DFT results

PBE+D3(BJ) run on ordered Ge0.5Si0.5O2 (C2) finished: cell volume per atom = 15 Å3/atom
GFN1-xTB (tight binding) run on wurtzite indium phosphide (P63mc), under uniaxial strain of -0.8% in the [1-100] direction finished: minimum optical phonon frequency ω_min at the Γ point (imaginary modes negative) = 45.66 cm^-1
DFT (PBEsol) run on Zr3Mo2CrN6 (P3m1) (remark: not the ground state) finished: formation energy from the elements = -1.0 eV per atom
revPBE run on ordered Sn0.0625Ge0.0625Si0.875 (P-42m) (remark: doubtful: it includes the strain energy of another functional's geometry) finished: formation energy from the elements = 0.0 eV per atom
DFT-LDA run on Al12P6BiSb4As (Cm) finished: electron effective mass m* = 0.15 m_e
DFT (PBEsol) run on Hf2TiVN4 (P2/m) finished: net magnetization = 0.1 Bohr magnetons per atom
PBEsol+SOC run on silver (Ag) (Im-3m) finished: average DOS within approximately ±0.2 eV of the Fermi level = 0.294 states/eV per atom, average vF = 13.52 10⁵ m/s
SevenNet-l3i5 (machine-learned potential) run on KBiTe2 (R-3m), under biaxial strain of +1.6% in the (0001) plane finished: E_strained − E_unstrained = 2.620 meV/atom, direction-averaged in-plane stress σip (positive for tension) = 0.684 GPa
PET-OMAD-S (machine-learned potential) run on rock-salt vanadium nitride finished: Voigt–Reuss–Hill shear modulus = 153.9 GPa, Young's modulus (Voigt–Reuss–Hill average) = 398.3 GPa, elastic stiffness coefficient c11 = 626.3 GPa, elastic stiffness coefficient c12 = 169.8 GPa, elastic stiffness coefficient c44 = 117.7 GPa, VRH Poisson's ratio = 0.294; vs experiment: shear modulus 159 GPa (isotropic average), Young's modulus 380 GPa (cubic, 298 K); VN (Fm-3m): C11 533 GPa (film, line-focus acoustic microscopy), C44 133 GPa (film, line-focus acoustic microscopy), Poisson's ratio 0.256 (film, VRH average of measured elastic constants); VN (cubic, Fm-3m): C12 142 GPa (epitaxial single-crystal film on MgO(001), 2.6 um thick, SAW velocity directional variation)
DFT (PBE) run on Zn4GeSiO8 (I-4), +3% uniaxial strain along [100] (remark: doubtful) finished: directionally averaged hole effective mass (harmonic mean) = 3.022 m_e
SCAN run on bismuth (Bi) (P4/nmm), at 2 gigapascals (remark: doubtful) finished: theoretical band gap = 0.0 eV; vs experiment: Bi (phase not stated): band gap 0.8 eV (monolayer, planar honeycomb bonded to SiC(0001), topologically nontrivial gap)
DFT (PBE) run on β′-AuZn, applied [001]–[110] shear of +4.5% finished: mean nearest-neighbour distance = 2.702 Å, minimum first-shell distance around Au = 2.702 Å, maximum distance from Au to its first-shell neighbors = 2.819 Å